According to r²SCAN, RbNdTa$_2$O$_6$ [Cm, No. 8] (remark: 4f moments left out) has a largest local moment of 0.10 μB, a magnetization of 0.01 T and an absolute value of the spin polarization at E$_F$ of 23 %. According to PBEsol+DMFT at 600 K with a fixed double counting, paramagnetic, Co$_5$AlSi$_2$ [Immm, No. 71] (double counting: fixed, bands: pbesol, kelvin: 600) has a paramagnetic DMFT band gap of 0.0 eV, a mass renormalisation factor within DMFT of 1.84, a DMFT electronic specific heat coefficient per formula unit of 43.8 mJ/(mol K²), a largest PM-state long-lived site magnetic moment along one axis calculated with DMFT of 0.50 μB and a largest single-axis instantaneous local moment from dynamical mean-field theory of 1.48 μB. According to r²SCANh, Cs3(TeO3)Cl [P3m1] has a calculated minimum direct band gap of 5.08 eV, a calculated band gap in the presence of spin-orbit coupling of 4.87 eV, a crystal density of 3.72 g cm⁻³ and a formation energy with respect to competing phases of 90 meV atom⁻¹. According to r²SCAN, LaSn$_3$Si$_3$ [P3, No. 143] has a crystal density of 5.58 g cm⁻³, a formation energy with respect to competing phases of 55 meV atom⁻¹, a cohesive energy per atom of 4.22 eV atom⁻¹ and a total DOS at the Fermi energy of 0.36 per eV per atom. At the r²SCAN+rVV10 level, Mg$_3$SnP$_2$Se$_2$ [P3m1, No. 156] shows a crystal density of 3.32 g cm⁻³, a formation energy with respect to competing phases of 108 meV atom⁻¹ and a cohesive energy per atom of 3.51 eV atom⁻¹. According to a test of r²SCAN's magnetic order (no splitting calculated), BiRuO4 [Pbcn] (remark: not an altermagnet) has an average altermagnetic spin splitting (HSE06) of 0.000 eV. At the r²SCAN+rVV10 level, ScHfMnCo$_3$ [R3m, No. 160] shows a largest local moment of 2.85 μB, a magnetization of 0.74 T, an absolute value of the spin polarization at E$_F$ of 31 % and a FM stabilisation energy against the most favourable competing order of 66 meV per magnetic atom. According to HSE06, BNO4 [Pbcm] has a calculated minimum direct band gap of 5.45 eV. According to HSE06, Sr$_2$Os$_2$O$_7$ [Fd$\bar{3}$m, No. 227] has a calculated minimum direct band gap of 1.00 eV. According to SCAN, rock-salt BaS has a volume of 33.0 Å^3/atom. In the lab, it shows a volume of 32.58 Å³/atom (diffraction). At the r²SCAN+rVV10 level, GaNbWS$_5$ [P6$_3$mc, No. 186] shows a crystal density of 5.61 g cm⁻³, a formation energy with respect to competing phases of 98 meV atom⁻¹, a cohesive energy per atom of 5.12 eV atom⁻¹ and a total DOS at the Fermi energy of 0.07 per eV per atom. According to r²SCAN+DMFT at 600 K with a fixed double counting, paramagnetic, Fe3Rh4Cd [Im-3m] (double counting: fixed, bands: r2scan, kelvin: 600) has a paramagnetic DMFT band gap of 0.0 eV, a largest PM-state long-lived site magnetic moment along one axis calculated with DMFT of 2.88 μB and a largest single-axis instantaneous local moment from dynamical mean-field theory of 3.03 μB. At the r²SCAN level, ScRe$_2$Os$_2$B$_3$C$_2$ [P6$_3$/mmc, No. 194] shows a magnetization M of 0.00 μB/atom. At the r²SCAN level, W$_2$GaSi$_2$ [P4/nmm, No. 129] (NSP calculation) shows a volume of 14.2 Å^3/atom. According to r²SCAN, Zr$_8$CoPd$_8$Pb$_7$Bi [R3m, No. 160] has a B$_0$ of 118 GPa. At the r²SCAN level, rhombohedral LaAlO$_3$ shows a volume of 10.9 Å^3/atom. Experiment gives it a volume of 11.05 Å³/atom (diffraction). According to r²SCAN, Co$_2$Ga$_2$Ge [P$\bar{3}$m1, No. 164] has a crystal density of 8.23 g cm⁻³, a cohesive energy per atom of 3.93 eV atom⁻¹ and a total DOS at the Fermi energy of 0.594 per eV per atom. According to r²SCAN, AgSnF6 [P-1] has a crystal density of 4.86 g cm⁻³, a formation energy with respect to competing phases of -33 meV atom⁻¹ and a cohesive energy per atom of 3.60 eV atom⁻¹. According to r²SCAN, LaCoSn [P6$_3$/mmc, No. 194] has a largest local moment of 1.83 μB, a magnetization of 0.00 T, an absolute value of the spin polarization at E$_F$ of 0.00 % and a FM stabilisation energy against the most favourable competing order of -5 meV per magnetic atom. At the HSE06 with spin-orbit coupling level, In$_2$AlAs$_3$ [Cmc2$_1$, No. 36] shows an offset of the lowest direct bandgap above the fundamental bandgap (HSE06 hybrid functional with spin–orbit interaction) of 0.00 eV and a HSE06 band gap reduction due to spin-orbit coupling of 0.11 eV. According to r²SCAN+rVV10, LiAt [P6$_3$/mmc, No. 194] has a relative total energy ΔE of the NaCl-type polymorph of 0.0 meV atom⁻¹. At the r²SCAN+rVV10 level, Lu$_2$HgSiO$_6$ [C2/c, No. 15] shows a volume of 13.3 Å^3/atom. According to r²SCAN, Hf3VPd4Sn4 [P-43m] has a crystal density of 9.93 g cm⁻³, a formation energy with respect to competing phases of 65 meV atom⁻¹, a cohesive energy per atom of 5.04 eV atom⁻¹ and a total DOS at the Fermi energy of 0.12 per eV per atom. According to r²SCAN+rVV10, the (0001) surface of ScSiTe3 [R-3] has an ionization potential (IP) of 5.67 eV. At the r²SCAN level, Mo$_3$BN$_5$ [P$\bar{1}$, No. 2] shows a crystal density of 6.77 g cm⁻³, a formation energy with respect to competing phases of 51 meV atom⁻¹, a cohesive energy per atom of 5.92 eV atom⁻¹ and a total DOS at the Fermi energy of 0.12 per eV per atom. At the r²SCAN level, WRe$_4$OsC$_4$ [P$\bar{6}$m2, No. 187] shows an E$_{form}$ of 0.02 eV atom⁻¹. At the r²SCAN+U level, Ni5SnO4(BO3)2 [P21/c] shows a degree of spin polarisation of a current flowing in the best direction of 0.00 %, a maximal altermagnetic spin-splitting energy of 0.00 eV, an average AM spin splitting of 0.000 eV and an energy of the lowest non-altermagnetic order relative to the lowest altermagnetic order of -1.2 meV per magnetic atom. According to r²SCAN, B20 MnSi has a crystal density of 5.83 g cm⁻³, a formation energy with respect to competing phases of -11 meV atom⁻¹, a cohesive energy per atom of 4.28 eV atom⁻¹ and a total DOS at the Fermi energy of 0.25 per eV per atom. Experimentally, it has a density of 5.85 g/cm³ (X-ray). At the r²SCAN level, Cu$_7$O$_3$ [C2/c, No. 15] shows a volume of 10.9 Å^3/atom. At the HSE06+D3 level, Sb2SiSe5 [P-1] shows an E$_{form}$ of -0.35 eV atom⁻¹. According to r²SCAN+U, CuVF$_4$ [P$\bar{1}$, No. 2] has a volume of 12.9 Å^3/atom. According to r²SCAN, Y$_7$B$_3$ [R$\bar{3}$m, No. 166] has a crystal density of 4.07 g cm⁻³, a formation energy with respect to competing phases of 282 meV atom⁻¹, a cohesive energy per atom of 4.74 eV atom⁻¹ and a total DOS at the Fermi energy of 0.54 per eV per atom.